cubic CsPbCl3
functional: r2SCAN, corrected for spin-orbit coupling
E_f: -1.71 eV per atom

orthorhombic Be2(BO3)(OH) (Pbca, orthorhombic)
functional: r2SCAN0
E_f: -2.58 eV per atom

TbScO3 (Pnma)
functional: r2SCANh
E_f: -3.89 eV per atom

trigonal iron iodide (FeI2) (P-3m1, trigonal)
functional: r2SCAN+D4
E_f: -0.33 eV per atom
experiment: formation enthalpy -27 kcal/mol (298 K)

monoclinic thallium telluride (Tl2Te) (C2/c, monoclinic)
functional: MACE-MPA-0 (a learned potential that was trained on PBE), at its own relaxed structure and not DFT's
E_f: -0.32 eV per atom
experiment: formation enthalpy -92 kJ/mol (298 K)

orthorhombic barium yttrium indium telluride (Ba2YInTe5) (Cmc2_1, orthorhombic)
functional: LAK
E_f: -1.48 eV per atom

full-Heusler Ru2TiGe
functional: HSE06
E_f: -0.98 eV per atom

L12 ScRh3
functional: LDA
E_f: -0.62 eV per atom
experiment: formation enthalpy -206.8 kJ/mol, or -0.5358 eV/atom (powder, direct synthesis calorimetry)

pyrite-type MnTe2 (Pa-3)
functional: MS2
E_f: -0.26 eV per atom
experiment: formation enthalpy -30 kcal/mol (298 K)

cubic thallium tantalum sulfide (Tl3TaS4) (I-43m, cubic)
functional: r2SCAN+D3
E_f: -0.80 eV per atom

tetragonal Mn2Sb
functional: vdW-DF-cx
E_f: 0.04 eV per atom
experiment: formation enthalpy -27.6 kJ/mol, or -0.09535 eV/atom (powder, 298 K, high-temperature direct synthesis calorimetry)

orthorhombic thorium sulfide (Th2S3) (Pnma, orthorhombic)
functional: r2SCAN+rVV10
E_f: -2.25 eV per atom
experiment: formation enthalpy -262 kcal/mol, or -2.272 eV/atom (298 K)